Crystal, Symmetry, System, Theory, Remark, Result, lab value
Mg4I3Br5, -, sheet, DFT-LDA, -, valence band maximum below the vacuum level 6.51 eV, -
ZrSe3, P21/m, "sheet, 1 layer", r2SCAN+D3(BJ), -, computed band gap 0.86 eV, "bulk ZrSe3 (P21/m): band gap = 1.1 eV (single crystal, 295 K, optical absorption)"
N2 Si1 Zn1, R-3m, "(11-20)-oriented surface, thickness t = 8.5 Å", HSE06@PBE, -, computed band gap 2.50 eV, -
LiCaMg2, P4/mmm, "(110) surface, 7.7 Å film", DFT (PBEsol), doubtful, average DOS within approximately ±0.2 eV of the Fermi level 0.809 states/eV per atom, -
Pd1 Se1 Te1, P3m1, "(11-20)-oriented surface, thickness t = 3.9 Å", PET-OMAD-S (machine-learned potential), -, surface energy per unit area 0.57 J m-2, -
Si1 Ta2, I4/mcm, "substitutional Ge impurity at the Si site, 1 in every 8 substituted", DFT (PBE), -, average DOS within approximately ±0.4 eV of the Fermi level 0.578 states/eV per atom, -
Al1 Ru1, R-3m, "neutral Ru-on-Al antisite, -1.5% biaxial strain in the (111) plane, 32-atom supercell", DFT (PBE), -, average DOS within approximately ±0.4 eV of the Fermi level 0.792 states/eV per atom, -
O2 Si1, -, "(110)-oriented film, about 12 Å thick, with selenium in place of the outermost oxygen", r2SCAN meta-GGA, -, computed band gap 3.13 eV, -
HfSeTe, -, "neutral Te vacancy in a sheet, under +2% of biaxial strain in its plane, 36-atom cell, from the pure elements", MACE-MPA-0 (machine-learned potential), -, defect formation energy 1.81 eV, -
Ga3As2Sb, P3m1, "S substituting for Sb (site 2 of 2), 1 in 6", DFT-LDA, doubtful: it includes the strain energy of another functional's geometry, ΔE_sub -0.69 eV, -
Cr1 Mo2 N4 V1, P-3m1, "(11-20)-oriented surface, thickness t = 7.0 Å", revPBE, doubtful: it includes the strain energy of another functional's geometry, surface energy per unit area 2.25 J m-2, -
TiNb2N3, Cmcm, "(010) surface, 7.6 Å film", r2SCAN meta-GGA, -, average DOS within approximately ±0.2 eV of the Fermi level 0.443 states/eV per atom, -
HfZrS2Te2, Pm, "sheet, 1 layer", r2SCAN meta-GGA, "doubtful: the k-mesh, or the interpolation on it, may be too coarse", average DOS within approximately ±0.2 eV of the Fermi level 0.147 states/eV per atom, -
B6 La1, Pm-3m, "neutral La self-interstitial, supercell size: 28 atoms", DFT (PBE), -, average DOS within approximately ±0.4 eV of the Fermi level 0.193 states/eV per atom, -
Mo1 N2 Nb1, Imm2, "substitutional S impurity at the N site (next to 4 Mo and 2 Nb), with 12.5% sulfur", DFT (PBEsol), -, average DOS within approximately ±0.4 eV of the Fermi level 0.425 states/eV per atom, -
Cs1 I2 Rb1, R-3m, "(11-20)-oriented surface, thickness t = 10.8 Å", revPBE, -, valence band maximum below the vacuum level 4.75 eV, -
Hf1 S5 Se1 Sn2, P3m1, "neutral Sn self-interstitial, 36 atoms per supercell, pure elements as reference", vdW-DF-cx, doubtful: it includes the strain energy of another functional's geometry, defect formation energy 0.23 eV, -
F4 Mg1 Ni1, Cmmm, "(100)-oriented surface, thickness t = 6.6 Å", DFT (PBE), doubtful, computed band gap 1.11 eV, -
Ag1 Au2, Immm, "(010)-oriented surface, thickness t = 10.2 Å", WC, -, average DOS within approximately ±0.2 eV of the Fermi level 0.255 states/eV per atom, -
Ag1 Au3 Cs4 O4, Fmm2, -, DFT (PBEsol), doubtful, harmonic mean of the directional hole effective masses 3.854 m_0, -
As1 Bi2 Sb1, Pm, -, RPBE+D3, doubtful: it includes the strain energy of another functional's geometry, mixing energy relative to BiSb and BiAs in the R3m structure 21.07 meV atom⁻¹, -
ferroelectric LiNbO3, -, -, DFT (PBE), -, computed smallest direct gap 3.526 eV, "smallest direct gap = 4.3 eV (single crystal, 298 K, direct transition)"
PdAs2, Pa-3, -, DFT-LDA, -, atomic volume 17.6 Å³ per atom, volume = 17.87 Å³/atom (diffraction)
Hf1 O4 W1, Pmn21, "(100)-oriented surface, thickness t = 9.1 Å", r2SCAN meta-GGA, -, EA 2.75 eV, -
C4 Hf1 Sn3, P-43m, -, HSE06 hybrid DFT, -, computed band gap 2.76 eV, -
Al1 As2 In2 Sb1, P3m1, "(11-20)-oriented surface, thickness t = 4.3 Å", DFT (PBE), -, EA 3.62 eV, -
Pb1 Se2 Sn1, R-3m, "neutral Se self-interstitial, supercell size: 28 atoms", DFT-LDA, -, max. displacement of host atoms 1.260 Å, -
Cd2 Sb2 Sr1, P-3m1, "(11-20)-oriented surface, thickness t = 9.6 Å", DFT (PBE), -, surface energy per unit area 0.43 J m-2, -
Li3 O4 Sb1, I4/mmm, "(100)-oriented surface, thickness t = 10.4 Å", HSE06@PBE, -, EA 3.68 eV, -
NiCu3, Pmmm, "(110) surface, 8.3 Å film", DFT (PBE), -, computed band gap 0.00 eV, "bulk Cu0.75Ni0.25 (alloy, Fm-3m): band gap = 0 eV (metallic, no gap)"
Ge2 Sc2 Te5, P-3m1, "substitutional I impurity at the Te site (next to 6 Ge), 1 in every 20 substituted", rev-vdW-DF2, -, a-axis length 4.173 Å; average bond length at the dopant site (6 nearest neighbors) 3.109 Å; change in cell volume per atom 0.676 %, -
Al1 Li1 O2, P41212, "(001)-oriented surface, thickness t = 9.4 Å", HSE06@PBE, -, EA 2.15 eV, -